Simulation summary

compound  symmetry  method  calculated band gap [eV]  expt.
orthorhombic PtGe  -  r2SCAN  0.00  band gap 0 eV (a metal, no gap)
spinel MgIn2Se4  -  HSE06  1.75  -
VSiN3  Cc  r2SCAN  1.46  -
CsInSeCl2  Pnma  r2SCAN+rVV10  2.76  -
Na3AlAs2  Ibam  HSE06 with spin-orbit coupling  1.72  -
CdTe  P6422  HSE06  0.92  CdTe (phase not stated): band gap 1.5 eV (unstressed)
cubic antiperovskite Ca3BiN  -  r2SCAN  0.73  -
Tl6Si2O7  R-3  HSE06  2.83  -
MgPH  C2  GW (G0W0@r2SCAN)  3.46  -
Mg3ZnO4  Pm-3m  HSE06  4.21  -
GeNH  P-43m  r2SCAN+D4  1.98  -
K2LiVO4  C2/m  HSE06  5.65  -
TiWS5  Pmn21  r2SCAN+rVV10  0.38  -
K2ThF6  P-62m  HSE06  8.99  -
Sr2Ca2SbBr5  Immm  HSE06  2.10  -
CsNa2Li2Cl5  Amm2  HSE06  6.29  -